Calculated properties

Crystal; Symmetry; Case; Method; Remark; Result; measured
(1 0 0)-oriented tetragonal SrLi₂GeS₄ surface; I-42m; 16.3 Å thick film; PBEsol; -; electron affinity (EA) 4.25 eV; -
monoclinic FeSO₄F; C2/c; -; r2SCAN; not the ground state; "unit-cell edge length a 7.350 Å; lattice constant b 7.081 Å; c lattice constant 7.343 Å"; a = 7.365, b = 7.09, c = 7.368 Å (2 K, neutron powder diffraction, on the paper's own axes)
Sr3Ta2TiO9; P-3m1; neutral Sr vacancy (site 2 of 2), 30-atom cell, from the pure elements; r2SCAN; -; defect formation energy 2.35 eV; -
tetragonal BaSrGa₂Al₂ intermetallic; P4mm; germanium on the gallium site (site 1 of 2), 1 in every 8 substituted; r2SCAN; -; density of states N(E) averaged over approximately EF ± 0.4 eV 0.319 states/eV per atom; -
tetragonal Ca₆ZnAl intermetallic; I4/mmm; -; r2SCAN; -; density of states N(E) averaged over approximately EF ± 0.2 eV 0.740 states/eV per atom; -
rhombohedral Cu₃CaSiGe₃O₁₂; R-3; -; HSE06; -; net spin moment 0.15 μB per atom; -
ScZrTe; P4/nmm; (100) surface, 12.2 Å film; HISS; doubtful: it includes the strain energy of another functional's geometry; E_surf 1.09 J m-2; -
cubic ScCu₄Sn intermetallic; F-43m; lithium on the copper site, 1 in every 16 substituted; PBEsol; -; density of states N(E) averaged over approximately EF ± 0.4 eV 0.566 states/eV per atom; -
monoclinic CsAuC₂ (cesium gold carbide); C2/m; -; revPBE0; -; calculated bandgap energy 3.57 eV; -
(0 0 1)-oriented tetragonal Ag₄TeO₅ surface; I4/m; 7.8 Å thick film; rev-vdW-DF2; doubtful: it includes the strain energy of another functional's geometry; E_surf 0.73 J m-2; -
(0 0 1)-oriented monoclinic MoSi₂O₆ surface; C2/c; 9.7 Å thick film; HSE06; -; calculated minimum direct band gap 1.467 eV; -
tetragonal Ta₂CrWN₂ (tantalum chromium tungsten nitride); P4mm; -; LDA; -; calculated bandgap energy 0.00 eV; -
NaHCN2; Pbcm; P substituting for N (4-fold site), 12.5% P; PBEsol; -; "average nearest-neighbor distance at the doped site 1.427 Å; relative variation of the volume per atom 26.39 %"; -
NiSi₂ (nickel silicide); -; (311) surface slab, around 15 Å in thickness; BEEF-vdW; -; density of states N(E) averaged over approximately EF ± 0.2 eV 0.211 states/eV per atom; -
Sc2TiSnN; P4/mmm; La substituting for Sc, 1 in 12; LDA; -; density of states N(E) averaged over approximately EF ± 0.4 eV 0.830 states/eV per atom; -
(1 0 0)-oriented orthorhombic Sn₂Pb₃SeTe₄ surface; Imm2; 8.9 Å thick film; HSE06; -; calculated minimum direct band gap 0.956 eV; -